Q: What does HSE give for ordered LiAlSe0.5S1.5 (space group C2) (remark: without LO-TO splitting)?
A: The highest Γ-point phonon frequency is 438 cm^-1.

Task: estimate the PET-MAD-S 1.6 (machine-learned potential) result for ZnIn4As4Se (space group R3m) (remark: without LO-TO splitting).
Answer: highest Γ-point phonon frequency 252 cm^-1

Q: What does rVV10 give for δ-GaSe (+2% uniaxial strain along [1-100], other dimensions held) (remark: without LO-TO splitting)?
A: The highest Γ-point phonon frequency is 283 cm^-1.
Measurements on unstrained GaSe (P-6m2) find a highest zone-centre phonon of 306 cm⁻¹ (Raman).

Q: What does HSE give for MgNi2Cu3 (space group P6/mmm) (remark: without LO-TO splitting)?
A: The highest Γ-point phonon frequency is 340 cm^-1.

Task: estimate the GGA-PBEsol result for Nb6Ga2C (space group P4/mmm) (remark: without LO-TO splitting).
Answer: highest Γ-point phonon frequency 718 cm^-1

Q: What does GGA-PBEsol give for Pb2SnS2Te (space group P-3m1) (at 2 GPa) (remark: without LO-TO splitting)?
A: The highest Γ-point phonon frequency is 225 cm^-1.

Q: What does BEEF-vdW give for YPd (space group Cmcm) (remark: without LO-TO splitting)?
A: The highest Γ-point phonon frequency is 163 cm^-1.

Q: What does HSE give for TiMo2Al9 (space group Fmmm) (remark: without LO-TO splitting)?
A: The highest Γ-point phonon frequency is 415 cm^-1.

Task: estimate the HSE result for CaPtGeSi2 (space group I4mm) (on the lattice of CaNiGeSi2) (remark: without LO-TO splitting).
Answer: highest Γ-point phonon frequency 403 cm^-1

Q: What does PET-MAD-S 1.6 (machine-learned potential) give for TaW2N3 (space group Cm) (remark: without LO-TO splitting)?
A: The highest Γ-point phonon frequency is 516 cm^-1.

Task: estimate the GGA-PBEsol result for LaY4Au (space group P4/mmm) (remark: without LO-TO splitting).
Answer: highest Γ-point phonon frequency 148 cm^-1

Q: What does GGA-PBEsol give for NbNiSn (space group F-43m) (remark: without LO-TO splitting)?
A: The highest Γ-point phonon frequency is 224 cm^-1.

Task: estimate the GGA-PBEsol result for Au2CdSiTe4 (space group I-42m) (remark: without LO-TO splitting).
Answer: highest Γ-point phonon frequency 327 cm^-1

Task: estimate the r²SCAN result for LaSF (space group Pnma) (remark: without LO-TO splitting).
Answer: highest Γ-point phonon frequency 328 cm^-1

Task: estimate the PET-MAD-S 1.6 (machine-learned potential) result for Li2ZnSiSe4 (space group I-4) (remark: without LO-TO splitting).
Answer: highest Γ-point phonon frequency 407 cm^-1

Q: What does rVV10 give for ordered VSi0.75Ge0.25S (space group I-42m) (remark: without LO-TO splitting)?
A: The highest Γ-point phonon frequency is 480 cm^-1.

Q: What does PET-OMat-S (machine-learned potential) give for Ba2TlTaO6 (space group Fm-3m) (+1.6% uniaxial strain along [001], other dimensions held) (remark: without LO-TO splitting)?
A: The highest Γ-point phonon frequency is 751 cm^-1.

Task: estimate the GGA-PBEsol result for Zr3Mg (space group Pmmm) (on the lattice of Zr3Zn) (remark: without LO-TO splitting).
Answer: highest Γ-point phonon frequency 303 cm^-1

Task: estimate the r²SCAN result for LaIn2BiTe4 (space group P2/m) (remark: without LO-TO splitting).
Answer: highest Γ-point phonon frequency 134 cm^-1

Task: estimate the GGA-PBEsol result for RbLiCl2 (space group Cmcm) (remark: without LO-TO splitting).
Answer: highest Γ-point phonon frequency 379 cm^-1

Task: estimate the GGA-PBEsol result for Cs2K2OIBr (space group I4mm) (on the lattice of Cs2Rb2OIBr) (remark: without LO-TO splitting).
Answer: highest Γ-point phonon frequency 280 cm^-1

Q: What does DFT-LDA give for TiO2 (space group R3m) (remark: without LO-TO splitting)?
A: The highest Γ-point phonon frequency is 754 cm^-1.
When TiO2 (rutile, P42/mnm) is measured, the highest zone-centre phonon is 826 cm⁻¹ (Raman-active B2g mode).

Q: What does HSE12s give for D019 Ti3In (space group P63/mmc) (remark: without LO-TO splitting)?
A: The highest Γ-point phonon frequency is 286 cm^-1.

Q: What does r²SCAN give for CdAuSn (space group F-43m) (on the lattice of AgAuSn) (remark: without LO-TO splitting)?
A: The highest Γ-point phonon frequency is 136 cm^-1.

Q: What does CHGNet 0.3.0 (machine-learned potential) give for ordered In0.25Ga0.25Al0.5N (space group I-4) (remark: without LO-TO splitting)?
A: The highest Γ-point phonon frequency is 627 cm^-1.

Q: What does GGA-PBEsol give for W2HfSi2C5 (space group P3m1) (remark: without LO-TO splitting)?
A: The highest Γ-point phonon frequency is 827 cm^-1.

Q: What does r²SCAN give for In3GaAl2As6 (space group P3m1) (remark: without LO-TO splitting)?
A: The highest Γ-point phonon frequency is 368 cm^-1.

Task: estimate the rev-vdW-DF2 result for NbRuGe (space group P-6m2) (remark: without LO-TO splitting).
Answer: highest Γ-point phonon frequency 264 cm^-1

Q: What does PET-OMat-S (machine-learned potential) give for Hg6S3Se2Te (space group R3m) (remark: without LO-TO splitting)?
A: The highest Γ-point phonon frequency is 255 cm^-1.

Q: What does CAM-B3LYP give for Zr2PtNiGe2 (space group R3m) (remark: without LO-TO splitting)?
A: The highest Γ-point phonon frequency is 249 cm^-1.

Task: estimate the GGA-PBEsol result for Au4Al3 (space group I4/mmm) (+3.6% shear strain between [110] and [001]) (remark: without LO-TO splitting).
Answer: highest Γ-point phonon frequency 350 cm^-1

Q: What does HSE give for BaAlAu2Zn (space group I-4m2) (remark: without LO-TO splitting)?
A: The highest Γ-point phonon frequency is 222 cm^-1.